Simulation summary

HSE06 hybrid DFT gives Ga₅ScB₂N₈ (P3m1, trigonal) (at the lattice parameters of ScAl₅B₂N₈) a calculated lowest direct band-gap energy E_dir of 3.768 eV and a direction-averaged hole mass m_h (harmonic mean) of 0.749 m₀. HSE06 hybrid DFT gives WZ InP (under +1.5% shear between [0001] and [1-100]) a calculated lowest direct band-gap energy E_dir of 1.457 eV, a direction-averaged hole mass m_h (harmonic mean) of 0.222 m₀, a total energy per atom referenced to zero strain of 0.537 meV atom⁻¹ and a shear stress τ of 0.445 GPa. Experiment gives InP (P63mc) a band gap of 1.42 eV (nanostructure, 300 K, photoluminescence) and a hole mass of 0.81 m_e (nanostructure, along c, magneto-photoluminescence up to 29 T). mTASK gives Ag₂CaBaTe₂F₂ (P4mm, tetragonal) (at the lattice parameters of BaSrAg₂Te₂F₂) a calculated lowest direct band-gap energy E_dir of 2.826 eV. B3PW91 predicts that Cs3RbSe2 (P-4m2) (on the lattice of Cs3RbS2) has a calculated lowest direct band-gap energy E_dir of 3.285 eV. DD-PBE0 gives AsN₂F₅ (Immm, orthorhombic) a calculated lowest direct band-gap energy E_dir of 10.93 eV. DFT (PBEsol) gives ReCs₃O₄ (I-42m, tetragonal) a calculated lowest direct band-gap energy E_dir of 1.895 eV. OFR2 gives YCuS2 (Pnma) a calculated lowest direct band-gap energy E_dir of 1.881 eV. DD-r2SCANH predicts that Ba2TlSbO6 (R-3) has a calculated lowest direct band-gap energy E_dir of 2.287 eV. GW (G0W0@r2SCAN) gives WMo₃Mg₄N₈ (Imm2, orthorhombic) (-3% equibiaxial strain in (001)) a calculated lowest direct band-gap energy E_dir of 1.956 eV. HSE06 hybrid DFT predicts that GeSb₂SeTe₃ (Pm, monoclinic) (-2% equibiaxial strain in (001)) has a calculated lowest direct band-gap energy E_dir of 0.297 eV. DD-PBE0 predicts that 4H-ZnS (under biaxial strain of +1% in the (11-20) plane, other dimensions fixed) has a calculated lowest direct band-gap energy E_dir of 3.181 eV and a median of the optical transition energies of 7.364 eV. When unstrained ZnS (4H, P63mc) is measured, the band gap is 3.85 eV. HSE06+D3(BJ) predicts that C₂HCl₅ (Pnma, orthorhombic) (+0.8% axial strain in the [001] direction) has a calculated lowest direct band-gap energy E_dir of 6.072 eV. DD-RSH-CAM gives Pb₂LiNaCl₆ (R3, rhombohedral) a calculated lowest direct band-gap energy E_dir of 6.006 eV. DSH gives Ca2SeF2 (P-3m1) a calculated lowest direct band-gap energy E_dir of 5.074 eV. TM gives Y3CuSnSe7 (P63) (on the lattice of La3CuSnSe7) a calculated lowest direct band-gap energy E_dir of 1.505 eV. GW (G0W0@PBEsol) gives rhombohedral AlF₃ a calculated lowest direct band-gap energy E_dir of 12.48 eV. In experiments on AlF3 (R-3c), the band gap is 11.0 eV (approximate value). HSE06 hybrid DFT gives Ga₃AuAs₂Se₂ (P-4m2, tetragonal) a calculated lowest direct band-gap energy E_dir of 0.364 eV and a direction-averaged hole mass m_h (harmonic mean) of 0.104 m₀. HSE06 hybrid DFT predicts that Sr₂Cs₂PAs (P4mm, tetragonal) has a calculated lowest direct band-gap energy E_dir of 1.919 eV. HSE06+D3(BJ) predicts that Sc₂OS₂ (P4/nmm, tetragonal) (remark: doubtful) has a calculated lowest direct band-gap energy E_dir of 0.570 eV. r2SCAN0 gives SnPbSeTe (P4mm, tetragonal) (remark: doubtful) a calculated lowest direct band-gap energy E_dir of 1.004 eV. WC gives K2SrPbSi2O7 (P3) a calculated lowest direct band-gap energy E_dir of 3.341 eV. EV93 gives RuO₄ (C2/c, monoclinic) (pressurized to 3 GPa) a calculated lowest direct band-gap energy E_dir of 2.397 eV. rev-vdW-DF2 gives C₁₀H₁₀I₂N₂Pd (C2/m, monoclinic) a calculated lowest direct band-gap energy E_dir of 1.746 eV. B3LYP predicts that alpha-Zn₃P₂ (P4₂/nmc, tetragonal) (pressurized to 20 GPa) has a calculated lowest direct band-gap energy E_dir of 1.318 eV. When Zn3P2 (tetragonal, P42/nmc) at ambient pressure is measured, the band gap is 1.5 eV (direct). DFT (PBEsol) gives CaRb₂F₂I₂ (I4/mmm, tetragonal) a calculated lowest direct band-gap energy E_dir of 4.002 eV. DFT (PBEsol) gives SiO₂ (P6₂22, hexagonal) (+1.6% strain along [0001], no Poisson relaxation) a calculated lowest direct band-gap energy E_dir of 5.683 eV. In the lab, unstrained SiO2 (P42/mnm) shows an optical gap of 8.75 eV (single crystal, 290 K, optical absorption threshold). HSEsol+SOC gives CdZnFr₂As₂ (P-6m2, hexagonal) (+0.5% equibiaxial strain in (0001)) (remark: doubtful: the gap is so narrow that the bands may be crossed or inverted) a calculated lowest direct band-gap energy E_dir of 0.053 eV. DD-r2SCANH gives C₆H₅FN₂O₂ (P2₁/c, monoclinic) a calculated lowest direct band-gap energy E_dir of 5.408 eV. HSE06 hybrid DFT predicts that zincblende InN has a calculated lowest direct band-gap energy E_dir of 0.532 eV. Experiment gives it a band gap of 0.61 eV (zincblende, direct). MN15-L predicts that 10H-SiC (P3m1, trigonal) has a calculated lowest direct band-gap energy E_dir of 3.452 eV. In the lab, SiC (3C, F-43m) shows a smallest direct gap of 6.0 eV (298 K). r2SCAN+D3(BJ) predicts that C₄H₉N₅ (C2/c, monoclinic) (-1% equibiaxial strain in (001)) has a calculated lowest direct band-gap energy E_dir of 5.621 eV. GLLB-SC gives Sr2CuGaO3S (P4/nmm) (+1.8% shear strain between [001] and [110]) a calculated lowest direct band-gap energy E_dir of 1.980 eV. In experiments on unstrained Sr2CuGaO3S (P4/nmm), the band gap is 2.43 eV (powder, diffuse reflectance).